At the r2SCAN+rVV10 level, La2Te5 (Cmcm) shows a 5d-projected electron count per La site in the occupied bands of 2.0, a 4f-projected electron count per La site in the occupied bands of 0.2, an occupied La 4f band center relative to the Fermi level of -1.72 eV, a 5s-projected electron count per Te site in the occupied bands of 1.8, an occupied Te 5s band center relative to the Fermi level of -11.06 eV and a 5p-projected electron count per Te site in the occupied bands of 4.2.
According to r²SCAN, K$_6$Pb$_2$O$_5$ (potassium lead oxide) (P$\bar{1}$) has an energy above hull (E$_{hull}$) of 0.0 meV/atom, an E$_{coh}$ per atom of 3.31 eV atom⁻¹, a density ρ of 4.09 g cm⁻³ and a formation energy with SOC of -1.370 eV atom⁻¹.
According to HSE06, CaLaAgTe$_2$Se (Cmcm) has a theoretical smallest valence-to-conduction band separation at the same k-point of 1.70 eV, a bandgap calculated with spin–orbit coupling (SOC) of 1.31 eV and a theoretical minimum vertical band gap in the presence of SOC of 1.56 eV.
At the r²SCAN level, TiNi$_6$Ge (titanium nickel germanide) (P4/mmm) shows a 3d-projected electron count per Ti site in the occupied bands of 2.9, an occupied Ti 3d band center relative to the Fermi level of -2.82 eV, a 3d-projected electron count per Ni site in the occupied bands of 8.9, an occupied Ni 3d band center relative to the Fermi level of -2.09 eV, a 4s-projected electron count per Ge site in the occupied bands of 1.5 and an occupied Ge 4s band center relative to the Fermi level of -9.96 eV.
According to r²SCAN, TiV$_2$Sb (titanium vanadium antimonide) (P4$_2$/mmc) has a bulk modulus B of 112 GPa.
At the r²SCAN level, SrLa$_2$Co intermetallic (R3m) shows a density of electronic states at ε$_F$ of 0.73 per eV per atom.
According to r²SCAN, the 193Ir Mössbauer parameters of CeIrAl$_4$Si$_2$ (cerium iridium aluminum silicide) (P4/mmm) has a chemical isomer shift of Ir relative to iridium metal of 1.01 mm/s.
When SiB3 (Imma) is measured, the band gap is 2.0 eV (diffuse reflectance). At the GW (G0W0@r2SCAN) level, beta-SiB$_3$ shows a theoretical E$_{gap}$ of 2.2 eV.
According to r²SCAN, YTaGa intermetallic (P4/nmm) has a formation energy of -0.4 eV atom⁻¹.
At the r2SCAN+rVV10 level, CuAlBr$_3$Cl (P1) shows a principal component of the electric field gradient at the copper site of -0.56 ×10²¹ V/m², a quadrupole asymmetry parameter for copper of 0.62, a magnitude of the Cu quadrupole coupling constant of 2.96 MHz, a position of the highest-frequency peak in the copper NQR spectrum of 1.57 MHz, a principal component of the electric field gradient at the aluminum site of -0.28 ×10²¹ V/m² and a quadrupole asymmetry parameter for aluminum of 0.63.
According to r²SCAN, Ho$_3$Co$_2$Ge$_3$ (holmium cobalt germanide) (Cmcm) has a 44 component of the elastic stiffness tensor in Voigt notation of 61.7 GPa, a 55 component of the elastic stiffness tensor in Voigt notation of 67.8 GPa and a 66 component of the elastic stiffness tensor in Voigt notation of 76.3 GPa.
At the r²SCAN level, Ca$_2$PdAs (calcium palladium arsenide) (P2$_1$/m) shows a ⟨V$_{Bader}$⟩(Ca) of 14.9 Å3, a ⟨V$_{Bader}$⟩(Pd) of 32.1 Å3 and a ⟨V$_{Bader}$⟩(As) of 34.0 Å3.